compound; space group; functional; cell volume per atom [Å3/atom]; expt.
PdMn2Hf3; P4/mmm; SevenNet-l3i5 (machine-learned potential); 16.8; -
K3ScH6; C2/m; r²SCAN+rVV10; 17.7; -
FeZr2Hf4As2; Amm2; vdW-DF-cx; 18.5; -
MgPtIn; I4mm; r²SCAN+SOC; 17.8; -
NiPd3Co3; R3m; r²SCAN; 12.8; -
anti-NiAs-type NbN; -; HSE12s; 10.4; volume = 10.55 Å³/atom (diffraction)
VZr2Ge6; C222; r²SCAN; 16.9; -
Cd2ZnPbSSe3; Pm; SCAN+rVV10; 27.1; -
BiY2La2Sb; Imma; PBEsol; 30.7; -
MoK2RbSe4; I-42m; MACE-MPA-0 (machine-learned potential); 34.4; -
TaHfTiSe6; Cm; rVV10; 23.7; -
Ni4Re; I4/m; r²SCAN; 11.2; -
Ni6Sc5Mg; Immm; HSE06; 15.4; -
ZrS2Br2; P-1; r²SCAN+D3(BJ); 26.4; -
RuCoP2; P21/m; r²SCAN; 12.5; -
Sn2InAg3; Cmcm; PBEsol; 21.6; -